First-principles data

Compound & Symmetry & Case & Theory & Result & measured \\
\hline
KCu2VS4 & Ama2, #40 & - & r2SCAN+D3 & formation enthalpy -0.94 eV atom⁻¹ & - \\
Cs3Au3Sb2 & Cccm, #66 & - & HSE06 & calculated band gap 1.66 eV & - \\
RbAlSe2 & I-4m2, #119 & - & HSE06 & calculated band gap 2.75 eV & - \\
Li2MgSnS4 & P21/c, #14 & - & r2SCAN & formation enthalpy -1.19 eV atom⁻¹ & - \\
ZrPdAuZn & F-43m & - & PBE & cell volume per atom 17.4 Å^3/atom & - \\
Li3As & P63/mmc, #194 & - & PBE & formation enthalpy -0.72 eV atom⁻¹ & formation enthalpy = -340 kJ/mol, or -0.881 eV/atom \\
Li2Cr3VO8 & P4332, #212 & - & r2SCAN+U & formation enthalpy -2.38 eV atom⁻¹ & - \\
NaMnF3 & Fddd, #70 & - & r2SCAN+U & total magnetic moment per atom 1.00 Bohr magnetons per atom & - \\
CaScSi & I4/mmm, #139 & - & r2SCAN & cell volume per atom 24.4 Å^3/atom & - \\
Rb3OI & Pm-3m, #221 & - & r2SCAN+rVV10 & total magnetic moment per atom 0.00 Bohr magnetons per atom & - \\
LaYbO3 perovskite & - & - & r2SCAN & formation enthalpy -3.58 eV atom⁻¹ & - \\
TbAuZn & Pnma, #62 & - & PBE & formation enthalpy -0.69 eV atom⁻¹ & - \\
LiMgIr & Pnma & - & r2SCAN & cell volume per atom 14.6 Å^3/atom & - \\
Sr5PdSn4 & P-1, #2 & - & r2SCAN & cell volume per atom 33.7 Å^3/atom & - \\
Cs2PdAs2 & Cmcm, #63 & nonmagnetic calculation & r2SCAN+rVV10 & ρ_calc 5.23 g/cm³; cohesive energy per atom 3.08 eV atom⁻¹ & - \\
Ba2FeReO6 & P63mc & transition: Curie & PBE linear response, Monte Carlo & T_C (linear response) 591 K & Ba2FeReO6 (Fm-3m): Curie temperature = 305 K (by neutron diffraction, on a polycrystal) \\
NbI4 & P21/c & - & r2SCAN+rVV10 & ρ_calc 5.57 g/cm³; energy above the lowest-energy combination of other phases 24 meV per atom; cohesive energy per atom 3.07 eV atom⁻¹ & NbI4 (α, Cmc21): density = 5.64 g/cm³ (X-ray density) \\
GdFe4Ga2Al6 & Immm, #71 & transition: Curie & the spins' linear response (PBE+U, then classical Monte Carlo) & T_C (linear response) 244 K & - \\
K2NiF4-type Ca2SiO4 & - & - & HSE06 & calculated band gap 6.12 eV & - \\
α-SrSi2 & - & - & r2SCAN & cell volume per atom 23.3 Å^3/atom & volume = 23.26 Å³/atom (diffraction) \\
P2S16 & P1, #1 & - & r2SCAN+D4 & formation enthalpy -0.01 eV atom⁻¹ & - \\
KCuMnTe2 & I-4m2 & - & r2SCAN & current spin polarization P (maximized over direction) 0.0 %; maximal altermagnetic spin-splitting energy 0.00 eV; average altermagnetic (AM) splitting of opposite-spin bands 0.000 eV & - \\
AuSnF8 & Cm, #8 & - & PBE & formation enthalpy -1.62 eV atom⁻¹ & - \\
K2MoCl4 & P4/mmm, #123 & - & r2SCAN+rVV10 & ρ_calc 2.67 g/cm³; energy above the lowest-energy combination of other phases 53 meV per atom; cohesive energy per atom 3.66 eV atom⁻¹ & - \\